First-principles data

Ba2Cu2O3, (100) film, about 13 Å thick (on the ordered crystal's own axes), with Pb for the outermost Ba
functional: LDA
calculated smallest direct gap: 1.051 eV

ZnIn2Se4 [P3m1]
functional: sX-LDA
calculated smallest direct gap: 0.537 eV
measured: ZnIn2Se4 (alloy, I-42m): smallest direct gap = 1.82 eV

GaIn₄P₅ [I4̄m2, #119], (100) surface plane, 6.1 Å slab
functional: HSEsol
calculated smallest direct gap: 1.463 eV
measured: bulk Ga0.2In0.8P (alloy, F-43m): band gap = 1.54 eV (single crystal, 300 K, direct, absorption)

Bi₃CuO₆ [P2/m, #10], (110) surface plane, 12.6 Å slab
functional: HSE06
calculated smallest direct gap: 1.469 eV

BaBi2O4 [R-3m]
functional: rVV10
calculated smallest direct gap: 2.508 eV

ZnCdMgTe₃ [Imm2, #44], (010) surface plane, 4.5 Å slab
functional: r²SCAN
calculated smallest direct gap: 2.599 eV

Sn4SSe7 [Cm], sheet, 2 layers
functional: HSE03
calculated smallest direct gap: 1.338 eV
harmonic average of the effective mass of holes over crystal directions: 0.333 m₀

AuCs₂H₅ [I4mm, #107], (100) surface plane, 6.2 Å slab
functional: HSEsol
calculated smallest direct gap: 2.790 eV

barite-type potassium tetrafluoroborate, (001) surface plane, 10.5 Å slab
functional: LDA
calculated smallest direct gap: 7.338 eV

α-magnesium sesquicarbide, (001) surface plane, 3.7 Å slab
functional: HISS
calculated smallest direct gap: 2.480 eV

CdLiPSe₄ [I4̄, #82], (100) surface plane, 6.2 Å slab
functional: HISS+SOC
calculated smallest direct gap: 3.465 eV

Zn₃Be₂Se₅ [R3m, #160], (112̄0) surface plane, 7.7 Å slab
functional: HSE06
calculated smallest direct gap: 3.344 eV